DFT results

Ga7Te10 (R32), Ag on Ga's site
functional: the study of a defect (r2SCAN+rVV10, against HSE06's band edges)
defect formation energy E_f (E_F at midgap, most favorable chemical potentials): 0.54 eV

gold(I) iodide (P4_2/ncm, tetragonal)
functional: r2SCAN
r2SCAN-calculated ε_inf: 6.58

Sc24In7GaS48 (R3)
functional: r2SCANh
computed energy gap including spin-orbit interaction: 2.25 eV
density: 3.41 g/cm³
signed distance to the hull of all other phases (positive above): 53 meV atom⁻¹

CoSbSe (P2/m)
functional: LDA
magnetic moment: 0.00 μB per atom

B1 yttrium phosphide
functional: r2SCAN+rVV10
volume: 22.8 Å^3/atom
expt.: volume = 22.57 Å³/atom (diffraction)

AlPt7Sr2As3(001) (I-4m2, tetragonal)
functional: the study of adsorption in HSE06 (starting from r2SCAN's structures)
ΔE_ads(CO) at the HSE06 level: -1.528 eV

TiGeO4 (P-42_1m, tetragonal)
functional: an optimally tuned hybrid (PBE-based, with a spin-orbit correction)
computed direct–fundamental bandgap difference (optimally tuned hybrid functional): 0.00 eV

Nb2Ti3Sr4O15(01-12) (R-3m, rhombohedral)
functional: r2SCAN
ionization potential (IP): 5.77 eV

Er2ZnS4 (Pnma), (101) surface
functional: r2SCAN+rVV10
remark: 4f levels left out
ionization potential (IP): 5.82 eV

ordered InAs0.5P0.5 (P-4m2, tetragonal)
functional: r2SCAN
shear modulus G: 31 GPa
E: 81 GPa

BiGaO3 (Pcca)
functional: HSE06
computed band gap: 3.08 eV

Os2B3 (P6_3/mmc, hexagonal), face: (0 0 1)
functional: r2SCAN
E_surf of the energetically most favourable (001) termination: 3.49 J/m²
electron work function ϕ of the (001) facet in its energetically favoured termination: 4.61 eV

Sr2GeS4(10-1) (P2_1/m, monoclinic)
functional: r2SCAN
ionization potential (IP): 4.58 eV

Li2FePd3 (Cmmm)
functional: r2SCAN
site magnetic moment (max.): 3.48 Bohr magnetons
magnetization: 0.58 T
absolute value of the spin polarization at E_F: 42 %
E(lowest non-FM order) − E(FM): 23 meV per magnetic atom

CuCdAlTe3 (C2221), (510) surface
functional: r2SCAN+rVV10
surface formation energy: 0.50 J/m²

V2Cu2CaO8 (P2_1/c, monoclinic)
functional: r2SCAN+U
density: 3.91 g/cm³
signed distance to the hull of all other phases (positive above): 19 meV atom⁻¹